Computed values

triclinic C3Hf4N5Zr4 in P1, #1, neutral hafnium vacancy defect (Vac_Hf) (site 4 of 4), periodic cell with 32 atoms | PBE | density of states within about 0.4 eV of the Fermi level 0.213 states/eV per atom
trigonal SrInAl2As (strontium indium aluminum arsenide) in P3m1, #156, substitutional phosphorus on the arsenic site (P_As), site fraction 1/6 | PBEsol | density of states within about 0.4 eV of the Fermi level 0.384 states/eV per atom
NbSi2 in P3212, neutral H interstitial, 27-atom cell | r2SCAN (remark: doubtful: the average over energy may be far from the value at the Fermi level itself, and can even change the other way) | density of states within about 0.4 eV of the Fermi level 0.290 states/eV per atom
trigonal CN2Ta6 in P312, #149, neutral nitrogen vacancy defect (Vac_N) (site 2 of 2), periodic cell with 27 atoms | LDA | density of states within about 0.4 eV of the Fermi level 0.381 states/eV per atom
tetragonal BFe2 in I4/mcm, #140 | r2SCAN | density of states within about 0.4 eV of the Fermi level 0.470 states/eV per atom | spin polarisation near the Fermi level -45.20 % | largest spin moment on one atom 2.442 μB [lab value: ordered moment 1.9 μB (tetragonal CuAl2-type, for Fe)]
cubic Co2FeSi (cobalt iron silicide) in Fm-3m, #225 | PBE (remark: doubtful) | density of states within about 0.4 eV of the Fermi level 0.722 states/eV per atom | spin polarisation near the Fermi level -45.74 %
hexagonal NbW2MoS8 (niobium tungsten molybdenum sulfide) in P-6m2, #187, neutral niobium interstitial (Nb_i), periodic cell with 36 atoms | r2SCAN+D3(BJ) | density of states within about 0.4 eV of the Fermi level 0.361 states/eV per atom
Ta2PdS6 (tantalum palladium sulfide), substitutional tungsten on the tantalum site (W_Ta) in a sheet, W doping level: 25% | PBE | density of states within about 0.4 eV of the Fermi level 0.180 states/eV per atom
tetragonal intermetallic Cu15Al4 in P4/mmm, #123 | r2SCAN | density of states within about 0.4 eV of the Fermi level 0.288 states/eV per atom
trigonal ordered Ge1.5Si1.5C in P3m1, #156 | GFN1-xTB (tight binding) | density of states within about 0.4 eV of the Fermi level 0.197 states/eV per atom
hcp Ag | PBEsol (remark: doubtful: the k-mesh, or the interpolation on it, may be too coarse) | density of states within about 0.4 eV of the Fermi level 0.289 states/eV per atom
tetragonal SrYCoO4 (strontium yttrium cobalt oxide) in I4mm, #107, substitutional calcium on the strontium site (Ca_Sr), site fraction 1/5 | PBEsol | density of states within about 0.4 eV of the Fermi level 0.271 states/eV per atom
hexagonal MoN (molybdenum nitride) in P6_3/mmc, #194, substitutional antimony on the molybdenum site (Sb_Mo) (site 2 of 2), Sb doping level: 25% | SCAN | density of states within about 0.4 eV of the Fermi level 0.271 states/eV per atom
WGeSi in I4mm, Al substituting for Ge, 11.1% Al | rev-vdW-DF2 (remark: doubtful: the average over energy may be far from the value at the Fermi level itself, and can even change the other way) | density of states within about 0.4 eV of the Fermi level 0.209 states/eV per atom
monoclinic YNbSi4 (yttrium niobium silicide) in C2, #5, substitutional scandium on the niobium site (Sc_Nb), site fraction 1/5 | PBEsol (remark: doubtful: the average over energy may be far from the value at the Fermi level itself, and can even change the other way) | density of states within about 0.4 eV of the Fermi level 0.261 states/eV per atom
orthorhombic intermetallic PtNi3 in Cmmm, #65 | AM05 | density of states within about 0.4 eV of the Fermi level 1.518 states/eV per atom | spin polarisation near the Fermi level -54.83 % | largest spin moment on one atom 0.760 μB
hexagonal TaWTe4 (tantalum tungsten telluride) in P-6m2, #187, biaxially strained by -3% in the (0001) plane | revPBE (remark: doubtful) | density of states within about 0.4 eV of the Fermi level 0.495 states/eV per atom
rhombohedral FeCo3S8 (iron cobalt sulfide) in R-3, #148, substitutional selenium on the sulfur site (Se_S) (next to 3 Co and 1 S), site fraction 1/16 | PBEsol | density of states within about 0.4 eV of the Fermi level 0.425 states/eV per atom | spin polarisation near the Fermi level 61.11 % | net spin moment of the cell 5.906 μB | largest spin moment on one atom 0.901 μB
orthorhombic CuSn3O4 (copper tin oxide) in Pmm2, #25, neutral copper vacancy defect (Vac_Cu), periodic cell with 32 atoms | r2SCAN | density of states within about 0.4 eV of the Fermi level 0.222 states/eV per atom
rhombohedral intermetallic PdCu3 in R-3m, #166, substitutional zinc on the palladium site (Zn_Pd), biaxial ε∥ = -1% on (111), 25% Zn | rVV10 | density of states within about 0.4 eV of the Fermi level 0.294 states/eV per atom
Ti4AlGeC2 in P-6m2 | LDA | density of states within about 0.4 eV of the Fermi level 0.387 states/eV per atom
monoclinic MoS4Te4W3 in Pm, #6, neutral tungsten vacancy defect (Vac_W) (next to 2 Mo, 1 S and 5 Te), periodic cell with 24 atoms | PBE (remark: doubtful) | density of states within about 0.4 eV of the Fermi level 0.385 states/eV per atom
cubic perovskite BaMoO3 in Pm-3m, neutral O vacancy, 40-atom cell | PBE | density of states within about 0.4 eV of the Fermi level 0.455 states/eV per atom
orthorhombic TaVO4 (tantalum vanadium oxide) in Cmmm, #65, substitutional chlorine on the oxygen site (Cl_O) (next to 1 Ta and 2 V), Cl doping level: 25% | PBE | density of states within about 0.4 eV of the Fermi level 0.345 states/eV per atom | spin polarisation near the Fermi level 75.56 % | net spin moment of the cell 2.986 μB | largest spin moment on one atom 2.770 μB